GGA-PBEsol predicts that bcc Co has an electronic DOS in a window of about ±0.2 eV centered on the Fermi energy of 1.483 states/eV per atom, a Fermi-surface average of v<sub>F</sub> of 3.216 10⁵ m/s, a spin polarization P close to the Fermi level of -80.46 % and a largest atomic spin magnetic moment of 1.804 μB. In experiments on Co (Im-3m), the ordered moment is 1.7 μB (film, for Co).

Tersoff (force field) predicts that ST12 Ge has an atomic volume of 22 Å³ per atom. In experiments on it, the volume is 20.45 Å³/atom (diffraction).

SevenNet-l3i5 (machine-learned potential) gives Cs<sub>6</sub>O<sub>2</sub>ICl [P-6m2, hexagonal] a ΔE<sub>f</sub> of -1.3 eV per atom.

SevenNet-l3i5 (machine-learned potential) gives lead zirconium niobium oxide (Pb<sub>2</sub>ZrNbO<sub>6</sub>) [I4mm, tetragonal] a lowest optical phonon frequency at Γ (imaginary shown as negative) of -39.01 cm-1.

WC predicts that the Ru-Co compound RuCo [R-3m, rhombohedral] (shear strain of +5.4% between the [11-20] and [1-100] directions) (remark: not the ground state) has an electronic DOS in a window of about ±0.2 eV centered on the Fermi energy of 1.378 states/eV per atom, a Fermi-surface average of v<sub>F</sub> of 4.052 10⁵ m/s, a spin polarization P close to the Fermi level of -6.10 % and a largest atomic spin magnetic moment of 0.872 μB.

GGA-PBEsol gives Ba2SrTeO6 [R-3] a lowest optical phonon frequency at Γ (imaginary shown as negative) of 38.32 cm-1, a mean electronic dielectric constant ε<sub>∞</sub> of 3.964, an orientationally averaged refractive index in the long-wavelength limit of 1.991 and a signed birefringence (n<sub>ε</sub> − n<sub>ω</sub>) of -0.018.

PET-OMAD-S (machine-learned potential) predicts that Ti2MoAlC2 [P63mc] (at 7.5 GPa) has an atomic volume of 12 Å³ per atom.

MACE-MPA-0 (machine-learned potential) gives RhAl4 [I4/m] a modulus of rigidity (Hill average) of 33.74 GPa, a Hill-averaged Young's modulus of 93.08 GPa, a single-crystal elastic constant C11 of 183.2 GPa, a single-crystal elastic constant C12 of 102.2 GPa, a single-crystal elastic constant C13 of 103.2 GPa and a single-crystal elastic constant C33 of 175.1 GPa.